## SrPbGe2O6 (Fm-3m), -0.75% uniaxial strain along [111]
SevenNet-0 (machine-learned potential) results
mean atomic volume: 11.6 Å³ per atom

## Cu2CdGeTe4 (I-42m), +1.5% shear strain between [110] and [001]
PET-MAD-S 1.6+D3(BJ) (machine-learned potential) results
strain-induced change in total energy: 0.578 meV/atom
shear component of the stress tensor: 0.430 GPa

## Ta₅C₄N (#166)
OFR2 results
electronic density of states near the Fermi level (within about 0.2 eV): 0.312 states/eV per atom

## ScZrNO₂ (#24)
DFT-PBEsol results
average electron effective mass: 0.55 m_e

## Y₂TiMoCSi₂ (#1)
PBEsol+DMFT results
largest paramagnetic-state d-shell local moment at long times: 0.317 μB
largest instantaneous d-shell magnetic moment: 1.736 μB
QP mass enhancement: 1.159

## 2H-tungsten telluride (#194), [11-20] axis strained uniaxially by -1.5%
r2SCAN+rVV10 results
computed bandgap: 0.92 eV
experimental value: WTe2 (1T', 6-layer polytype): band gap = 0.06 eV (quantum spin Hall monolayer on bilayer graphene/6H-SiC, ARPES)

## YGe2 (I41/amd)
DFT-HSE06 results
computed bandgap: 0.00 eV
experimental value: band gap = 0 eV (Cc (tetragonal), a metal, no gap)

## Hf₄Al₃ (#191), +4.5% (0001) biaxial strain
DFT-r2SCAN results
lattice parameter a: 5.565 Å
lattice parameter c: 5.284 Å
calculated density: 9.315 g/cm3
mean nearest-neighbour distance: 2.806 Å
minimum first-shell coordination distance d_min of Hf: 2.555 Å
maximum first-shell Hf–neighbour separation r_max: 3.457 Å
experimental value: unstrained Hf4Al3 (P6/mmm): a = 5.334, c = 5.429 Å (powder), density = 9.844 g/cm³ (X-ray)

## molybdenum, [001] axis strained uniaxially by +2.4%
DFT-PBEsol results
electronic density of states near the Fermi level (within about 0.2 eV): 0.628 states/eV per atom
mean magnitude of the group velocity on the Fermi surface: 7.914 10⁵ m/s
longitudinal stress in uniaxial tension (+) or compression (−): 9.645 GPa

## YNbN₂ (#156), 25% unlike-species pairs, P3m1 ordering
DFT-r2SCAN results
mean atomic volume: 12.3 Å³ per atom

## post-perovskite MgGeO3 (Cmcm), +1% biaxial strain in the (100) plane
DFT-HSE06 results
computed minimum direct band gap: 4.589 eV
median energy of optical transitions: 12.65 eV
experimental value: unstrained MgGeO3 (Pbca): optical gap = 5.68 eV (polycrystal, 295 K, diffuse reflectance)

## 9R-barium germanate
DFT-HSE06 results
mean atomic volume: 13.0 Å³ per atom